Calculated properties

Q: What does MS2 give for LiHg2TlS4 (I-42m, tetragonal) (remark: doubtful: it includes the strain energy of another functional's geometry)?
A: The ΔHf is -0.40 eV per atom.

Task: estimate the PBEsol result for MgTaRh2 (Fm-3m).
Answer: ΔHf -0.53 eV per atom

Task: estimate the LAK result for Ca5P8 (C2/m, monoclinic) (remark: doubtful: it includes the strain energy of another functional's geometry).
Answer: ΔHf -1.04 eV per atom

Q: What does r2SCAN give for In3GaAsSb3 (Pm, monoclinic)?
A: The ΔHf is -0.25 eV per atom.

Task: estimate the HSE06 result for CaPtAl3 (I4mm, tetragonal).
Answer: ΔHf -0.75 eV per atom

Q: What does r2SCAN give for IrAl (P3m1, trigonal)?
A: The ΔHf is -0.45 eV per atom.
As measured, IrAl (Pm-3m) has a formation enthalpy of -185.5 kJ/mol (powder, direct synthesis calorimetry).

Q: What does rSCAN give for SrCaBr2 (R-3m, rhombohedral) (remark: doubtful: it includes the strain energy of another functional's geometry)?
A: The ΔHf is -1.66 eV per atom.

Q: What does r2SCAN give for HfTi2Zn3 (P4/mmm, tetragonal)?
A: The ΔHf is -0.23 eV per atom.

Q: What does r2SCAN-L give for YNaSTe (Cmmm, orthorhombic)?
A: The ΔHf is -1.72 eV per atom.

Task: estimate the SCAN result for LaTiSiGe2 (I-4m2) (remark: doubtful: it includes the strain energy of another functional's geometry).
Answer: ΔHf -0.55 eV per atom

Q: What does MACE-MPA-0 (machine-learned potential) give for Hf4Ta4Se3S (I4mm, tetragonal) (remark: doubtful: it includes the strain energy of another functional's geometry)?
A: The ΔHf is -0.79 eV per atom.

Task: estimate the r2SCAN result for ZrNbAl2Ga2 (Imm2, orthorhombic).
Answer: ΔHf -0.46 eV per atom

Q: What does r2SCAN give for SrCu2O3 (Pmmn, orthorhombic)?
A: The ΔHf is -1.51 eV per atom.

Task: estimate the MACE-MPA-0 (machine-learned potential) result for Ru3NiAl4 (Pmmm, orthorhombic).
Answer: ΔHf -0.70 eV per atom

Q: What does PBEsol give for LiLa2AuO2Te2 (P-4m2, tetragonal)?
A: The ΔHf is -2.10 eV per atom.

Q: What does r2SCAN give for Cs2SrCaBr6 (Fm-3m)?
A: The ΔHf is -2.38 eV per atom.

Q: What does LDA give for Ni3InSn2 (P6/mmm, hexagonal) (remark: doubtful: it includes the strain energy of another functional's geometry)?
A: The ΔHf is -0.31 eV per atom.

Q: What does AM05 give for LiNa2CuO2 (I4/mmm, tetragonal)?
A: The ΔHf is -1.17 eV per atom.

Q: What does r2SCAN give for CaPdP2O6 (R3)?
A: The ΔHf is -2.04 eV per atom.

Task: estimate the r2SCAN+D3(BJ) result for GeCl4 (tetrachlorogermane) (I-42m, tetragonal).
Answer: ΔHf -1.14 eV per atom

Q: What does r2SCAN give for TaSn3S5Te3 (Pm, monoclinic) (remark: doubtful: it includes the strain energy of another functional's geometry)?
A: The ΔHf is -0.46 eV per atom.

Task: estimate the AM05 result for Pd4Pt2Ge3 (Amm2) (remark: doubtful: it includes the strain energy of another functional's geometry).
Answer: ΔHf -0.50 eV per atom

Q: What does PBEsol give for NaIrTe2 (P-3m1, trigonal)?
A: The ΔHf is -0.47 eV per atom.

Task: estimate the PET-MAD-S 1.6 (machine-learned potential) result for VZn3Cu2 (P4/mmm, tetragonal).
Answer: ΔHf -0.09 eV per atom